Computed values

When AlCaIrZr (F-43m) is calculated with WC, the volume per atom is 17.8 Å3/atom.

We ran r2SCAN+D3(BJ) on C6H4ClNO (P2_1) (-2% biaxial strain in the (100) plane) and found that its strain energy E_s is 0.570 meV per atom and its average of the two in-plane principal stresses (tension taken as positive) is -0.410 GPa.

We ran r2SCAN on LaO4Sb (I4_1/a) (remark: doubtful) and found that its hole effective mass m_h* harmonically averaged over directions is 4.013 m0.

We ran vdW-DF2 on Co3PtSi4Zr2 (P-4m2) and found that its volume per atom is 15.0 Å3/atom.

When Ag2Al8Ni3Rh3 (P4/mmm) is calculated with HSE06, the bulk modulus B is 159 GPa.

When NiTi2W3 (C2) is calculated with MACE-MPA-0 (machine-learned potential) (remark: doubtful), the volume per atom is 15.5 Å3/atom.

We ran HSE06 on Ba2Se3 (P-1) and found that its calculated direct band gap is 2.234 eV.

When Al2CoSn (P6_3/mmc) is calculated with SevenNet-l3i5 (machine-learned potential), the formation energy per atom is -0.16 eV per atom.

When L12 TiIr3 (Pm-3m) (at 4 GPa) is calculated with TPSS, the volume per atom is 14.2 Å3/atom. In the lab, TiIr3 (Pm-3m) at ambient pressure shows a volume of 14.21 Å³/atom (diffraction).

We ran PBEsol on ordered HgS0.25Se0.75 (P3m1) and found that its elastic tensor component C44 is 11.97 GPa, its polycrystalline Poisson's ratio ν (Hill average) is 0.377, its longitudinal sound speed in the polycrystalline material is 3.009 km/s, its isotropic aggregate V_S is 1.339 km/s and its elastic-constant Debye temperature T_D is 147.8 K.

When ordered Cd0.25Hg0.5Zn0.25S (Ama2) is calculated with r2SCAN, the volume per atom is 24.2 Å3/atom.

We ran HSE06 on AgO2Y (P6_3/mmc) and found that its calculated direct band gap is 4.375 eV.